Simulation summary

1. MgAg [R-3m]: DFT (PBEsol) lattice parameter along the a axis 3.014 Å, lattice constant c 13.80 Å
2. BiSbSe3 [Pnma]: DFT (PBEsol) lattice parameter along the a axis 11.64 Å, unit cell dimension b 4.044 Å, lattice constant c 11.43 Å, volumetric mass density 7.007 g cm⁻³, average nearest-neighbor distance ⟨d_NN⟩ 2.731 Å, shortest interatomic distance d_min 2.635 Å
3. TaMoSe2Te2 [P1], Bi substituting for Se (site 3 of 4), 1 in 8: PBE+D3(BJ) lattice parameter along the a axis 3.446 Å, unit cell dimension b 5.990 Å, lattice constant c 13.65 Å, mean dopant–neighbour distance over the 3 closest atoms 2.895 Å, ΔV/V (per-atom volumes) 1.334 %
4. HfSeTe, 2D sheet: DFT (PBEsol) lattice parameter along the a axis 3.795 Å, distance between the outermost atomic planes 3.336 Å
5. Ba2HfZrO6 [P4/mmm]: DFT (PBE) lattice parameter along the a axis 4.217 Å, lattice constant c 8.434 Å, volumetric mass density 7.091 g cm⁻³, average nearest-neighbor distance ⟨d_NN⟩ 2.280 Å, average nearest-neighbor distance around Zr (CN = 6) 2.111 Å
6. ZrSn2GeO8 [I-4]: DFT (PBE) lattice parameter along the a axis 5.037 Å, lattice constant c 10.69 Å
7. Pt5InAs [P4/mmm]: DFT (PBE) lattice parameter along the a axis 4.057 Å, lattice constant c 7.160 Å [experiment: a = 3.997, c = 7.055 Å (tetragonal)]
8. TaNbCN [Pm], Bi substituting for Nb (site 3 of 3), 1 in 6: DFT (PBEsol) lattice parameter along the a axis 4.484 Å, unit cell dimension b 4.468 Å, lattice constant c 7.054 Å, mean dopant–neighbour distance over the 6 closest atoms 2.335 Å, ΔV/V (per-atom volumes) 4.146 %
9. fcc platinum, substitutional Pd impurity, 1 in 27: DFT (PBE) lattice parameter along the a axis 3.965 Å, mean dopant–neighbour distance over the 12 closest atoms 2.800 Å, ΔV/V (per-atom volumes) -0.094 %
10. tin monocarbide [P3m1]: DFT (PBE) lattice parameter along the a axis 3.595 Å, lattice constant c 14.69 Å
11. InGaN2 [P3m1], O substituting for N (site 3 of 6), 1 in 18: DFT (PBEsol) lattice parameter along the a axis 3.364 Å, lattice constant c 16.55 Å, mean dopant–neighbour distance over the 4 closest atoms 2.151 Å, ΔV/V (per-atom volumes) 0.910 %
12. SnSSe [P3m1]: PBE+D3(BJ) lattice parameter along the a axis 3.751 Å, lattice constant c 11.86 Å
13. Ge2S3Se [P1]: r2SCAN meta-GGA lattice parameter along the a axis 5.705 Å, unit cell dimension b 5.817 Å, lattice constant c 6.067 Å, volumetric mass density 3.509 g cm⁻³, average nearest-neighbor distance ⟨d_NN⟩ 2.252 Å, average nearest-neighbor distance around Ge (CN = 4) 2.264 Å
14. Si7Ge [Cm], Al substituting for Si (site 5 of 7), 14.3% Al: r2SCAN meta-GGA lattice parameter along the a axis 14.70 Å, unit cell dimension b 3.837 Å, lattice constant c 6.710 Å, mean dopant–neighbour distance over the 4 closest atoms 2.449 Å, ΔV/V (per-atom volumes) 3.268 %
15. SnSi3O8 [C2/m], N substituting for O (next to 3 Si), 12.5% N: DFT (PBE) lattice parameter along the a axis 8.741 Å, unit cell dimension b 5.741 Å, lattice constant c 4.409 Å, mean dopant–neighbour distance over the 3 closest atoms 1.912 Å, ΔV/V (per-atom volumes) 1.603 %
16. InAlO3 [R3m], N substituting for O (site 1 of 3), 16.7% N: PBE+D3(BJ) lattice parameter along the a axis 3.255 Å, lattice constant c 18.35 Å, d_avg (doped site to nearest atom) 1.954 Å, ΔV/V (per-atom volumes) 1.494 %
17. Te5Se [C2], Bi substituting for Se, 1 in 6: r2SCAN meta-GGA lattice parameter along the a axis 14.03 Å, unit cell dimension b 4.634 Å, lattice constant c 7.901 Å, mean dopant–neighbour distance over the 2 closest atoms 2.952 Å, ΔV/V (per-atom volumes) -0.461 %
18. GeSiO4 [I41md], In substituting for Ge, 1 in 6: DFT (PBEsol) lattice parameter along the a axis 6.160 Å, lattice constant c 5.642 Å, mean dopant–neighbour distance over the 6 closest atoms 2.044 Å, ΔV/V (per-atom volumes) 3.385 %
19. Pb2SnTiO6 [P4mm], Y substituting for Sn, 1 in 4: DFT (PBEsol) lattice parameter along the a axis 5.591 Å, lattice constant c 4.363 Å, mean dopant–neighbour distance over the 6 closest atoms 2.231 Å, ΔV/V (per-atom volumes) 3.634 %
20. TiWN2 [P-6m2]: DFT (PBEsol) lattice parameter along the a axis 2.843 Å, lattice constant c 5.566 Å
21. zinc silicon nitride [P3m1]: r2SCAN meta-GGA lattice parameter along the a axis 3.044 Å, lattice constant c 5.221 Å, volumetric mass density 4.814 g cm⁻³, average nearest-neighbor distance ⟨d_NN⟩ 1.776 Å, shortest interatomic distance d_min 1.644 Å
22. GaAlO3 [R3], Ge substituting for Ga (6-fold site), 1 in 8: DFT (PBE) lattice parameter along the a axis 5.021 Å, lattice constant c 13.68 Å, mean dopant–neighbour distance over the 6 closest atoms 2.091 Å, ΔV/V (per-atom volumes) 1.271 %
23. Hf5N5O2 [C2/m]: DFT (PBE) lattice parameter along the a axis 10.44 Å, unit cell dimension b 3.078 Å, lattice constant c 9.149 Å
24. Sn2TiO4 [P42/mbc]: DFT (PBEsol) lattice parameter along the a axis 8.474 Å, lattice constant c 5.915 Å [experiment: a = 8.492, c = 5.923 Å (X-ray diffraction)]